- Rb₃MnH₅ (space group I4/mcm): r²SCAN (remark: not the ground state) largest atomic spin magnetic moment 3.680 μ_B
- LuMnO3 (space group Pnma): PBEsol largest atomic spin magnetic moment 3.375 μ_B; vs measured: ordered moment 3.37 μB (for Mn, 8 K, neutron powder diffraction)